Task: estimate the r2SCAN result for Ga5P2As3 in Imm2.
Answer: lowest q = 0 optical phonon frequency ν_opt (minus sign if imaginary) 70.78 1/cm, mean phonon thermal conductivity κph at a temperature of 300 K 35.41 W/(m·K) and direction-averaged lattice contribution to the thermal conductivity at 300 K with every element isotopically pure 36.19 W/(m·K)

Task: estimate the PBEsol result for ordered KCl0.5Br0.5 in R-3m, #166.
Answer: lowest q = 0 optical phonon frequency ν_opt (minus sign if imaginary) 85.21 1/cm, average ε∞ 2.508, static refractive index n(0) averaged over directions 1.584 and birefringence (ne − no) -0.003

Q: What does r2SCAN give for RbScTe2 in R-3m?
A: The electron band mass is 0.66 m0.

Task: estimate the r2SCAN result for YSc3P4 in Pm-3m, #221.
Answer: volume per atom 20.0 Å^3/atom

Q: What does PBEsol give for Nb3CrC4 in Pm-3m (+2% biaxial strain in the (001) plane, other dimensions held)?
A: The average DOS within approximately ±0.2 eV of the Fermi level is 0.358 states/eV per atom, the DOS spin polarization near EF is 1.11 %, the maximum local spin moment is 1.985 Bohr magnetons, the strain energy is 19.82 meV/atom and the average in-plane stress (tensile positive) is 14.25 GPa.

Q: What does WC give for CuHgAl4 in P4/mmm?
A: The volume per atom is 17.9 Å^3/atom.

Task: estimate the EAM (force field) result for TaAuAg in P4/nmm.
Answer: volume per atom 17.5 Å^3/atom

Task: estimate the HSE06 result for Hf2TiSiC4 in P3m1, #156 (P = 4 GPa).
Answer: computed Eg^dir 1.793 eV

Task: estimate the r2SCAN+D3(BJ) result for AgInSiSe4 in I-4, #82.
Answer: harmonic mean of the directional hole effective masses 1.071 m0

Q: What does PBEsol give for Sc2AsPO6 in R3m, #160?
A: The harmonic mean of the directional hole effective masses is 4.300 m0, the G_VRH is 27.89 GPa, the VRH Young's modulus is 75.95 GPa, the single-crystal elastic constant C11 is 181.9 GPa, the single-crystal elastic constant C12 is 113.9 GPa and the single-crystal elastic constant C13 is 60.17 GPa.

Q: What does PET-MAD-S 1.6 (machine-learned potential) give for Ti2PtPd in Cmmm, #65?
A: The G_VRH is 71.37 GPa, the VRH Young's modulus is 188.0 GPa, the Hill-averaged Poisson ratio is 0.317, the aggregate compressional wave velocity VP is 4.972 km s⁻¹, the polycrystalline transverse sound velocity is 2.572 km s⁻¹ and the Debye temperature from elastic wave velocities is 345.4 K.

Q: What does PBEsol+DMFT give for Ni2Cu3 in R-3m, #166?
A: The computed bandgap is 0.00 eV.

Q: What does LDA give for diarsenic triselenide in P-3m1, #164?
A: The ΔEf is -0.12 eV per atom.
When As2Se3 (phase not stated) is measured, the formation enthalpy is -0.2127 eV/atom.

Task: estimate the rSCAN result for NiAs-type NbS in P63/mmc.
Answer: volume per atom 15.5 Å^3/atom
When it is measured, the volume is 15.42 Å³/atom (diffraction).

Task: estimate the PBEsol result for GaAlPSb in P-4m2, #115 (P = 1.5 GPa).
Answer: lowest q = 0 optical phonon frequency ν_opt (minus sign if imaginary) 53.41 1/cm, mean phonon thermal conductivity κph at a temperature of 300 K 19.66 W/(m·K), phonon thermal conductivity perpendicular to the c-axis at 300 K 22.63 W/(m·K), κL along the c axis at 300 K 13.74 W/(m·K) and direction-averaged lattice contribution to the thermal conductivity at 300 K with every element isotopically pure 20.11 W/(m·K)

Q: What does SevenNet-l3i5 (machine-learned potential) give for CdSbP in I2_12_12_1, #24?
A: The bulk elastic modulus is 27 GPa.

Task: estimate the r2SCAN result for InGaAl2P4 in I-4, #82.
Answer: ΔEf -0.59 eV per atom

Q: What does r2SCAN give for CsAgMgTe2 in I-4m2, #119 (uniaxial [100] strain of +3%, laterally clamped)?
A: The average nearest-neighbor distance is 3.099 Å, the min. Te–1NN distance is 2.861 Å and the longest Te bond length in the first coordination shell is 2.891 Å.

Q: What does optB88-vdW give for B4PAsSb2 in R3m, #160 (under uniaxial strain of -0.5% in the [11-20] direction)?
A: The computed Eg^dir is 1.455 eV.

Task: estimate the r2SCAN+D3(BJ)-ATM result for ZnGa2GeO6 in P-3m1, #164.
Answer: ΔEf -1.77 eV per atom

Task: estimate the r2SCAN result for YCo2GeAs in Fmm2, #42.
Answer: volume per atom 15.7 Å^3/atom

Q: What does WC give for plumbic oxide in C2/m, #12?
A: The computed bandgap is 0.00 eV.
Experiment gives PbO2 (β, P42/mnm) an optical gap of 1.7 eV.

Task: estimate the r2SCAN result for NbNi2 in Immm, #71.
Answer: volume per atom 12.8 Å^3/atom

Q: What does PBEsol give for NbSi3C4 in R3m, #160?
A: The average DOS within approximately ±0.2 eV of the Fermi level is 0.394 states/eV per atom.